Calculations on ordered Hf$_{0.8}$Ti$_{0.2}$N in C2/m (+1.5% shear, axes [010] and [001]) with DFT (PBEsol) yield a density of states within about 0.2 eV of the Fermi energy of 0.351 states/eV per atom, a strain energy E$_s$ of 1.665 meV per atom and a shearing stress (τ) of 3.214 GPa.
When unstrained LaScO3 (Pnma) is measured, the band gap is 6.0 eV (onset of optical conductivity). Calculations on orthorhombic lanthanum scandium oxide (biaxially strained by -2% in the (001) plane) with DFT (PBE) yield a calculated minimum vertical band gap of 3.895 eV.
Calculations on ordered ZnS$_{0.5}$Se$_{0.5}$ in P$\bar{4}$m2 (biaxially strained by +1.5% in the (110) plane, cell otherwise fixed) with DFT (PBE) yield a mean NN distance of 2.425 Å, a minimum distance from Se to its nearest neighbors of 2.488 Å and a largest Se–ligand distance in the first coordination shell of 2.488 Å.
Calculations on YScInN3 in I4mm with DFT (PBE) (remark: doubtful) yield a static dielectric constant κ of 101.2.
Calculations on InB$_2$P$_3$ in R3 with PBE+D3 yield a calculated electronic band gap of 0.53 eV.
With DFT (PBEsol), we obtain for ordered Ga$_{0.75}$Al$_{0.25}$N in P$\bar{4}$3m (remark: without LO-TO splitting) a top zone-centre optical mode of 693 cm^-1.
Measurements on NaMgF3 (perovskite, Pnma) find a shear modulus of 46.7 GPa (298 K, Voigt-Reuss-Hill average). Calculations on NaMgF3 in Cmcm (started as Cmcm) with DFT (PBEsol) yield a G$_{Hill}$ of 33.31 GPa, a VRH Young's modulus of 85.29 GPa, an energy relative to the Pnma phase of 28.61 meV per atom, a Hill-averaged Poisson ratio of 0.280 and a polycrystalline P-wave velocity of 5.917 km/s.
With PBE+D3(BJ), we obtain for BiAlTa$_2$Se$_8$ in P2 a ΔE$_f$ of -0.58 eV per atom.
With DFT (PBE), we obtain for orthorhombic magnesium germanium nitride (biaxially strained by -1.5% in the (001) plane) (remark: without LO-TO splitting) a top zone-centre optical mode of 757 cm^-1.
With r2SCAN meta-GGA, we obtain for TaVSe5 in I4mm a magnetic moment per atom of 0.12 μ_B/atom.
Calculations on PtCu$_2$Al$_3$ in P4/mmm with DFT (PBE) yield a density of states within about 0.2 eV of the Fermi energy of 0.277 states/eV per atom.
Calculations on ThCd$_2$ in P6/mmm with DFT (PBEsol) yield a lowest zone-centre optic mode frequency (negative when imaginary) of 68.77 cm^-1.
Calculations on InGa$_5$N$_6$ in Cm (biaxially strained by +4.5% in the (001) plane) with mBJ yield a calculated minimum vertical band gap of 1.995 eV.
Calculations on Y$_4$CoO$_7$ in P$\bar{1}$ with PBE+U yield a calculated gap between occupied and unoccupied bands at the sampled k-points (may overestimate the band gap, reported as 0 below 0.1 eV) of 2.15 eV.
Calculations on TiSi5N8 in R-3m with GFN1-xTB (tight binding) yield a second-order elastic constant C$_{13}$ of 136.7 GPa, a second-order elastic constant C$_{33}$ of 461.1 GPa, a second-order elastic constant C$_{44}$ of 150.7 GPa, a Hill-averaged Poisson ratio of 0.223, a polycrystalline P-wave velocity of 10.67 km/s and a polycrystalline transverse sound velocity of 6.368 km/s.
Experiment gives Si0.5Ge0.5 (diamond-type random alloy, Fd-3m) a highest zone-centre phonon of 490 cm⁻¹ (film, 300 K, Raman scattering). With MACE-MPA-0 (machine-learned potential), we obtain for SiGe in P21/m (+1% biaxial strain in the (001) plane) (remark: without LO-TO splitting) a top zone-centre optical mode of 404 cm^-1.
Experimentally, unstrained Ag2Se (P212121) has a volume of 19.86 Å³/atom (290 K, diffraction). Calculations on silver(I) selenide in I4/mmm (biaxially strained by -0.5% in the (001) plane) with DFT (PBE) yield a volume of 22.3 Å³ per atom.
With WC, we obtain for caesium aluminate in Fd$\bar{3}$m (remark: doubtful) an orientationally averaged effective hole mass (harmonic average) of 1.671 m0.
Calculations on lithium manganese dioxide in P$\bar{1}$ (biaxially strained by -4.5% in the (001) plane) with DFT (PBE) yield a largest Li–ligand distance in the first coordination shell of 2.217 Å and an out-of-plane strain ε$_⊥$ for the (001) orientation of 2.217 %.
Calculations on GeZrCSn in P3m1 with DFT-LDA (remark: doubtful: it includes the strain energy of another functional's geometry) yield a ΔE$_f$ of 0.42 eV per atom.
With DFT (PBEsol), we obtain for CdBeSSe in Pmm2 a ΔE$_f$ of -0.70 eV per atom.
Calculations on Pb3Si3C4Ge2 in P3m1 (at 20 GPa) with DFT (PBEsol) yield a density of states within about 0.4 eV of the Fermi energy of 0.166 states/eV per atom.
Calculations on KLaZr$_2$O$_6$ in I$\bar{4}$2m with r2SCAN+rVV10 (remark: doubtful: it includes the strain energy of another functional's geometry) yield a ΔE$_f$ of -3.58 eV per atom.
Calculations on Ga4O4TeSe in Cmmm with DFT (PBE) (remark: doubtful: it includes the strain energy of another functional's geometry) yield a ΔE$_f$ of -0.82 eV per atom.
Calculations on Si$_2$CGe in P$\bar{4}$m2 (biaxially strained by -2% in the (001) plane) with GFN1-xTB (tight binding) yield a density of states within about 0.2 eV of the Fermi energy of 0.145 states/eV per atom, a strain energy E$_s$ of 8.855 meV per atom and an average in-plane stress (tensile positive) of -4.281 GPa.
As measured, unstrained AlCl3 (C2/m) has a refractive index of 1.56 (at 589 nm). Calculations on aluminum trichloride in C2/m (biaxially strained by +2.4% in the (001) plane, cell otherwise fixed) with PBE+D3(BJ) yield a lowest zone-centre optic mode frequency (negative when imaginary) of 106.7 cm^-1, an average electronic part of the relative permittivity of 3.021 and a zero-frequency electronic refractive index (directional average) of 1.738.
Calculations on EuBi2Ta2O9 in Aea2 with PBE+U yield a volume of 14.4 Å³ per atom.
Calculations on ordered W$_{0.5}$Mo$_{0.5}$O$_3$ in P2$_1$ with DFT-LDA (remark: doubtful) yield an orientationally averaged effective hole mass (harmonic average) of 1.690 m0.
Calculations on FeSb2 in Pnnm with DFT (PBEsol) (remark: doubtful) yield a density of states within about 0.2 eV of the Fermi energy of 0.450 states/eV per atom.
In the lab, AlSb (cubic, F-43m) shows a formation enthalpy of -50.2 kJ/mol (298 K). With DFT (PBE), we obtain for wurtzite AlSb in P63mc a ΔE$_f$ of -0.18 eV per atom.
Calculations on Li$_4$ScNbN$_4$ in P2/m with r2SCAN meta-GGA yield an electron effective mass of 0.61 m0.
In experiments on CoPt (CuAuI type, P4/mmm) at ambient pressure, the ordered moment is 1.6 μB (for Co, atomically ordered). Calculations on Bh CoPt in P-6m2 (at 6 GPa) with DFT-LDA yield a density of states within about 0.2 eV of the Fermi energy of 0.994 states/eV per atom, an average Fermi velocity of 3.650 10⁵ m/s, a spin polarization near E$_F$ of -62.17 % and a maximum site-projected spin moment of 1.837 Bohr magnetons.